{"formula": "orthorhombic Ga2 Mg1 N4 Si1", "sg": "Pmm2, orthorhombic", "case": "in the MgGa2GeN4 lattice", "xc": "HISS", "calculated band gap [eV]": 3.62}
{"formula": "TeO3", "sg": "R-3c", "experiment": "optical gap 3.1 eV (at an unstated temperature, by diffuse reflectance)", "xc": "HSE", "calculated band gap [eV]": 2.92}
{"formula": "monoclinic Cd2 Hg1 Se2 Te1", "sg": "Cm, monoclinic", "xc": "revTPSS", "remark": "doubtful: the gap is so narrow that the bands may be crossed or inverted", "calculated band gap [eV]": 0.14}
{"formula": "IrRh", "sg": "P-6m2", "xc": "optB88-vdW", "calculated band gap [eV]": 0.00}